V3Hf2Ta3C8 [Pm, monoclinic], +1% biaxial strain in the (100) plane | GGA-PBEsol | average volume per atom 10.8 Å^3/atom
β-gallium nitride | LDA | average volume per atom 11.1 Å^3/atom; vs measured: GaN (P63mc): volume 11.52 Å³/atom (diffraction)
silicon carbide [Amm2, orthorhombic] | GGA-PBEsol | average volume per atom 10.9 Å^3/atom; vs measured: SiC (R3m): volume 10.33 Å³/atom (diffraction)
Al3BN4 [P-43m, cubic] | r²SCAN+D3(BJ) | average volume per atom 9.2 Å^3/atom